Simulation summary

Formula; Symmetry; Case; Functional; Remark; Result; lab value
IrF3; R-3c, #167; -; PET-MAD-S 1.6 (machine-learned potential); -; volume per atom 12.1 Å^3/atom; volume 12.13 Å³/atom (diffraction)
CaMgCu(100); Pbcm, #57; 5.7 Å film; PBEsol; -; surface energy σ 0.70 J m-2; -
Mg4AgCu(100); I422, #97; 13.0 Å film; r2SCAN; -; "mean nearest-neighbour distance 2.712 Å; vertical distance between the film's topmost and bottommost nuclei 11.67 Å; closest atom–atom distance 2.654 Å"; -
ZrTa3W8; P3m1, #156; -; r2SCAN+SOC; doubtful: it includes the strain energy of another functional's geometry; TaW2–ZrW2 mixing energy (P63/mmc endmembers as reference) 0.145 meV atom⁻¹; -
ScIn2GaO6; R3, #146; -; HSE06; -; computed energy band gap 3.98 eV; -
La3NiAl5; P-62m, #189; Sn(Al) center (6-fold site), 6.67% Sn; HISS+SOC; -; electronic density of states near the Fermi level (within about 0.4 eV) 0.375 states/eV per atom; -
BaSnO2; Pmmn, #59; -; LDA; -; volume per atom 22.5 Å^3/atom; -
MoPd2Ge3; Pmc21; -; r2SCAN; -; "lattice parameter along the a axis 3.557 Å; lattice parameter b 9.416 Å; unit cell dimension c 5.658 Å"; -
cubic ZrAl3; -; v(Zr)⁰ center, 32-atom cell, Al-rich; SevenNet-0 (machine-learned potential); -; ΔE_f 0.53 eV; -
MgCd3Se3Te; P3m1; (11-20) surface, 6.5 Å film; MACE-MPA-0 (machine-learned potential); -; surface energy σ 0.26 J m-2; -
BiO2; P-1, #2; Ru(Bi) center (6-fold site), 1 in 12; rMS-RPBEl; doubtful: it includes the strain energy of another functional's geometry; substitution energy -0.09 eV; -
CuInGeO4; Cc, #9; Ga(Ge) center, 1 in 4; PBEsol; -; computed E_LUMO − E_HOMO 0.000 eV; -